Simulation summary

With HSE12s+SOC, we obtain for Au3CuAg2 in C2/m (+1.5% uniaxial strain along [010]) an electronic density of states near the Fermi level (within about 0.2 eV) of 0.213 states/eV per atom, a strain energy of 0.911 meV atom⁻¹ and a uniaxial normal stress (compression negative) of 0.732 GPa. With MACE-MPA-0 (machine-learned potential), we obtain for SnGe₃STe₃ in No. 6 a bulk modulus of 31 GPa. With DFT (PBEsol), we obtain for the Ru-Ir-Ni compound Ru₅IrNi₃ in No. 157 an elastic modulus C44 of 130.5 GPa, a Poisson's ratio νH in the Hill approximation of 0.275, a polycrystalline P-wave velocity of 6.315 km s⁻¹, an aggregate shear-wave velocity VS of 3.519 km s⁻¹ and a Debye temperature from elastic wave velocities of 500.7 K. Calculations on VW₂C₂Si in No. 8 with DFT (PBEsol) (remark: without LO-TO splitting) yield a highest-frequency Γ mode without LO–TO splitting of 622 cm-1. Calculations on LaRa₂AsO₆ in No. 225 with SOGGA yield a wavenumber of the lowest-lying optical phonon at the Brillouin zone centre (negative if imaginary) of 87.19 cm-1, a ⟨ε∞⟩ of 4.702, a directionally averaged long-wavelength refractive index of 2.168 and a ne − no of 0.000. With r2SCAN+SOC, we obtain for LaHg3Si in Fmm2 an atomic volume of 23 Å^3/atom. With r2SCAN+D3(BJ), we obtain for SnTi₂Ca₂SiO₁₀ in No. 5 (+0.75% biaxial strain in the (010) plane) an atomic volume of 12 Å^3/atom. With SCAN0, we obtain for YSeO₃F in No. 11 (+1.5% uniaxial strain along [100], other dimensions held) a computed Eg^dir of 6.578 eV. With HSE06 hybrid DFT, we obtain for rutile SnO₂ (-0.8% uniaxial strain along [110]) a computed band gap of 3.0 eV. In the lab, unstrained SnO2 (P42/mnm) shows a band gap of 3.59 eV. Calculations on CsLaCdTe3 in Cmcm with r2SCAN+SOC yield an atomic volume of 41 Å^3/atom. When CsLaCdTe3 (Cmcm) is measured, the volume is 39.28 Å³/atom (293 K, diffraction). With GFN1-xTB (tight binding), we obtain for α-Sn an atomic volume of 34 Å^3/atom. In the lab, it shows a volume of 34.19 Å³/atom (diffraction). With HSE06 hybrid DFT, we obtain for Ba2HfS4 in I4/mmm (-2.25% biaxial strain in the (001) plane) a computed Eg^dir of 1.450 eV.